First-principles data

## N1 Nb1 Ta1 in P4/nmm
DFT (r2SCAN) results
wavenumber of the lowest-lying optical phonon at the Brillouin zone centre (negative if imaginary): 99.13 1/cm

## Pd2CuIn in P-6m2, on the lattice of Ag2CuIn
r2SCAN+D3(BJ) results
remark: doubtful
average DOS within approximately ±0.2 eV of the Fermi level: 0.432 states/eV per atom

## Cu2 La1 in P6/mmm, at 5 GPa
DFT-PBEsol results
remark: without LO-TO splitting
top zone-centre optical mode: 207 1/cm

## SiGe in P-3m1, +3% biaxial strain in the (0001) plane
PBE+D2 results
calculated energy band gap: 0.00 eV
experiment: Si0.5Ge0.5 (alloy, amorphous): optical gap = 1.45 eV (film, hydrogenated a-Si,Ge:H, about 50 at.% Ge, glow discharge, Tauc plot)

## LaCuO2 in C2/m
DFT (r2SCAN) results
calculated energy band gap: 2.78 eV

## Ir2 Pt1 Rh1 in I4/mmm
SevenNet-l3i5 (machine-learned potential) results
Voigt–Reuss–Hill shear modulus: 97.47 GPa
Young's modulus E in the Hill approximation: 263.8 GPa
C11: 375.6 GPa
C12: 264.6 GPa
C13: 253.6 GPa
C33: 397.1 GPa

## cubic Li3Bi in Fm-3m
DFT-PBE results
average volume per atom: 19.1 Å³ per atom

## S4 Sn1 Zr1 in I-4
HSE03 results
calculated Eg^dir: 2.353 eV

## Ti2MoRu in P4/mmm
PET-MAD-S 1.6 (machine-learned potential) results
average volume per atom: 15.2 Å³ per atom

## MoP in P-6m2
DFT-PBEsol results
remark: without LO-TO splitting
top zone-centre optical mode: 412 1/cm
experiment: highest zone-centre phonon = 409 cm⁻¹ (single crystal, Raman at room temperature)

## Al5 Ru1 Ta2 in P4/mmm
DFT-PBE results
remark: doubtful: it includes the strain energy of another functional's geometry
ΔHf: -0.21 eV/atom

## Be2 Ca1 Sb2 in P-3m1
DFT-PBEsol results
average volume per atom: 21.6 Å³ per atom